First-principles data

Al5As2Sb3 (R3m) was studied in MACE-MPA-0 (machine-learned potential), where its lowest optical phonon frequency at Γ (imaginary shown as negative) equals 38.56 cm⁻¹.
Within SevenNet-0+D3(BJ) (machine-learned potential), Mg3LiRbO4 (Cm) is found to have an incompressibility of 71 GPa.
MgCd2SeTe2 (Imm2) was studied in PBEsol, where its volume per atom equals 31.5 A^3/atom.
Within HISS, Ga3AuBa (I4mm) (remark: without LO-TO splitting) is found to have an ω_max(Γ) of 175 cm⁻¹.
Experimentally, AlN (F-43m) has a smallest direct gap of 5.93 eV (film, spectroscopic ellipsometry). 3C-AlN (+2% (001) biaxial strain, out-of-plane dimension fixed) was studied in HSE06, where its calculated min. direct gap equals 5.128 eV.
Within GW (G₀W₀@HSE06), ZrSc2ZnN4 (I-4) is found to have a calculated band gap of 3.94 eV.
Within r2SCAN, Pb4SrS5 (Immm) is found to have a reciprocal of the direction-averaged inverse hole effective mass of 0.232 mₑ and a max. Γ phonon freq. (computed cell) of 238.9 cm⁻¹.
InGaScAsS3 (Cm) was studied in r2SCAN+D3(BJ)-ATM, where its volume per atom equals 25.9 A^3/atom.